First-principles data

According to optB88-vdW, NbAg [Cmmm] has a volume per atom of 17.6 A^3/atom.
At the GGA-PBEsol level, a 2D sheet of VSnS$_{4}$ (+2% uniaxial strain in its plane, at right angles to a shortest lattice vector, other dimensions held) shows a net spin moment of 0.11 μB per atom.
According to GGA-PBE, VNb$_{2}$GeSi$_{5}$ [I4mm] (at 9 GPa) has a density of states within about 0.2 eV of the Fermi energy of 0.334 states/eV per atom.
According to HSE06@PBE, SiWO5 [I4mm] (at 5 GPa) has a theoretical E$_{g}$ (direct) of 3.668 eV.
According to MACE-MPA-0 (machine-learned potential), SnHfTe4 [Imma] has a bulk elastic modulus of 19 GPa.
According to GGA-PBE, CuAuSn [I4/mmm] (-1.5% biaxial strain in the (110) plane) has a density of states within about 0.2 eV of the Fermi energy of 0.306 states/eV per atom, a strain energy per atom of 3.757 meV atom⁻¹ and an avg. in-plane stress (+ = tension) of -2.068 GPa.
According to SCAN, LuTaO$_{4}$ [P$\bar{4}$m2] has a theoretical energy gap of 2.48 eV.
At the GGA-PBEsol level, anti-ThCr2Si2-type Er2BiO2 [I4/mmm] (at 12 GPa) shows a volume per atom of 17.0 A^3/atom.
Measurements on unstrained WSe2 (P63/mmc) find a highest zone-centre phonon of 310 cm⁻¹ (resonant Raman scattering). At the GFN1-xTB (tight binding) level, 2H-WSe$_{2}$ [P6$_{3}$/mmc] (-0.75% biaxial strain in the (0001) plane) (remark: without LO-TO splitting) shows a highest-frequency Γ mode without LO–TO splitting of 314 1/cm.
According to GFN1-xTB (tight binding), PtS$_{2}$ [P$\bar{3}$m1] (+1% biaxial strain in the (0001) plane) has a lowest q = 0 optical phonon frequency ν$_{opt}$ (minus sign if imaginary) of -171.6 1/cm.
At the GGA-PBE level, Fe2Co3Ag3 [P4mm] (+2.4% uniaxial strain along [100]) shows a volume per atom of 14.0 A^3/atom.
Experiment gives unstrained KNi2In9 (P6/mmm) a volume of 23.64 Å³/atom (293 K, diffraction). According to GGA-PBEsol, KNi$_{2}$In$_{9}$ [P6/mmm] (+1% biaxial strain in the (11-20) plane) has a volume per atom of 23.8 A^3/atom.
According to DFT-LDA, Al$_{2}$TeSe [R3m] has a stiffness matrix element C13 of 11.99 GPa, a stiffness matrix element C33 of 35.19 GPa, a stiffness matrix element C44 of 9.97 GPa and a ν (Hill average) of 0.252.
At the r2SCAN meta-GGA level, A15 Cr$_{3}$Ir (-1.6% uniaxial strain along [110]) shows a density of states within about 0.2 eV of the Fermi energy of 1.425 states/eV per atom, a strain energy per atom of 2.810 meV atom⁻¹ and an applied uniaxial stress (σ > 0 for tension) of -4.754 GPa.
In the lab, C (Fd-3m) shows a longitudinal speed of sound of 18.21 km/s (diamond, derived from measured elastic constants), a transverse speed of sound of 12.3 km/s (diamond, derived from measured elastic constants) and a Debye temperature of 2230 K (diamond, low-temperature value). At the DFT-LDA level, cubic diamond (C) shows a polycrystalline longitudinal sound velocity of 18.20 km/s, a polycrystalline transverse sound velocity of 12.34 km/s and a Debye temperature derived from elastic moduli of 2268 K.
According to SevenNet-l3i5 (machine-learned potential), Au3NbSe3S [R3m] has a formation energy per atom of -0.37 eV/atom.
Experiment gives Ir (Fm-3m) a shear modulus of 220 GPa (fcc), a Young's modulus of 528 GPa (fcc, 293 K), a C11 of 596 GPa (0 K), a C12 of 242 GPa (single crystal, 300 K), a C44 of 256 GPa (single crystal, 300 K) and a Poisson's ratio of 0.262 (A1 (fcc)). At the GFN1-xTB (tight binding) level, Ir shows an isotropic shear modulus μ (Hill approximation) of 108.5 GPa, an E$_{VRH}$ of 277.8 GPa, a stiffness matrix element C11 of 348.1 GPa, a stiffness matrix element C12 of 142.0 GPa, a stiffness matrix element C44 of 112.2 GPa and a ν (Hill average) of 0.280.
At the DFT-LDA level, a 2D sheet of SnMgO$_{2}$ (-2% biaxial strain in its plane) (remark: doubtful: it relaxed to a cell whose proportions differ from the given one's by over 8%) shows an electron affinity of 3.33 eV.
At the GGA-PBEsol level, Mg$_{2}$GeSiO$_{6}$ [R3] (R3 order with 25% unlike pairs) shows a theoretical energy gap of 4.24 eV.
Measurements on GaP (P63mc) find a band gap of 2.19 eV (nanostructure, film, 10 K, photoluminescence excitation). According to PBE0@PBE, 2H-GaP (+0.8% uniaxial strain along [11-20]) has a theoretical energy gap of 2.72 eV.
According to RPBE, Al5InN4As2 [Cm] (-2.4% uniaxial strain along [001]) has a density of states within about 0.4 eV of the Fermi energy of 0.041 states/eV per atom.
At the MACE-MPA-0 (machine-learned potential) level, Fe$_{5}$Co$_{3}$Pt$_{2}$ [P4/mmm] (-1% biaxial strain in the (001) plane) shows a strain energy per atom of 1.292 meV atom⁻¹ and an avg. in-plane stress (+ = tension) of -1.660 GPa.
According to GGA-PBE, Ba$_{2}$CdB$_{6}$O$_{12}$ [R$\bar{3}$] (+4.5% shear strain between [1-100] and [0001]) has an electron effective mass m* of 0.59 mₑ.
According to PET-OMat-S (machine-learned potential), Hf$_{3}$Ti$_{5}$N$_{8}$ [P2/m] (+3% biaxial strain in the (001) plane) has a strain energy per atom of 26.45 meV atom⁻¹ and an avg. in-plane stress (+ = tension) of 13.28 GPa.
At the r2SCAN+rVV10 level, SrPbZr2O6 [Pmm2] (remark: doubtful) shows an electron effective mass m* of 1.16 mₑ.
At the SevenNet-0 (machine-learned potential) level, InGaPAs [R3m] shows a volume per atom of 25.0 A^3/atom.
According to Stillinger-Weber (force field), CdHgZnSe3 [P3m1] has a stiffness matrix element C44 of 21.21 GPa, a ν (Hill average) of 0.306, a polycrystalline longitudinal sound velocity of 3.738 km/s, a polycrystalline transverse sound velocity of 1.975 km/s and a Debye temperature derived from elastic moduli of 221.8 K.
According to WC, HfZrNbN$_{3}$ [Imm2] has a density of states within about 0.2 eV of the Fermi energy of 0.333 states/eV per atom.
At the WC level, Y$_{2}$AuO$_{4}$ [I4/mmm] shows a volume per atom of 13.4 A^3/atom.
According to GGA-PBEsol, Li$_{4}$YTaO$_{6}$ [C2] has a lattice constant a of 5.284 Å, a lattice parameter b of 9.162 Å, a lattice parameter c of 5.369 Å, a D$_{calc}$ of 5.377 g/cm3, a mean nearest-neighbour (NN) spacing of 2.044 Å and a conventional unit-cell parameter β of 110.7 deg.
At the r2SCAN+rVV10 level, Sn5MgSe6 [P4mm] shows a formation energy per atom of -0.43 eV/atom.
At the DFT-LDA level, Ag$_{2}$Cu$_{2}$PF [P4mm] (at 5 GPa) shows a lattice constant a of 3.781 Å, a lattice parameter c of 5.505 Å, a D$_{calc}$ of 8.286 g/cm3, a mean nearest-neighbour (NN) spacing of 2.272 Å, a shortest bond length from F to its first coordination sphere of 2.237 Å and a first-shell F bond distance (max.) of 2.373 Å.